BeGa₂GeN₄ [Pmn2₁] by evGW0 from r2SCAN -> evGW0 direct band gap 4.55 eV
BeGeP₂ [I4̄2d] by evGW0 from r2SCAN -> evGW0 direct band gap 2.17 eV
MgAlSiAs₃ [C222₁] by evGW0 from r2SCAN -> evGW0 direct band gap 2.48 eV
MgSn₄Te₅ [I4/m] by evGW0 from r2SCAN -> evGW0 direct band gap 0.94 eV
BeGeN2 [I-42d] by evGW0 from r2SCAN -> evGW0 direct band gap 5.20 eV; vs measured: BeGeN2 (Pmc21): band gap = 4.9 eV (powder, diffuse reflectance)
GeSi3C4 [Pmn21] by evGW0 from r2SCAN -> evGW0 direct band gap 3.88 eV
In₃As₂P [I4̄m2] by evGW0 from r2SCAN -> evGW0 direct band gap 0.73 eV; vs measured: In3As2P (alloy, F-43m): band gap = 0.7 eV (0 K, transmission edge and photoluminescence)
B3 beryllium sulphide by evGW0 from r2SCAN -> evGW0 direct band gap 7.77 eV
YTiO₃F [C2/m] by evGW0 from r2SCAN -> evGW0 direct band gap 6.47 eV
YMgO₂F [R3m] by evGW0 from r2SCAN -> evGW0 direct band gap 6.74 eV
bismuth orthoniobate [C2/c] by evGW0 from r2SCAN -> evGW0 direct band gap 4.17 eV; vs measured: BiNbO4 (P-1): band gap = 3.36 eV (powder, diffuse reflectance)
cubic K₂Sn₂O₃ by evGW0 from r2SCAN -> evGW0 direct band gap 2.80 eV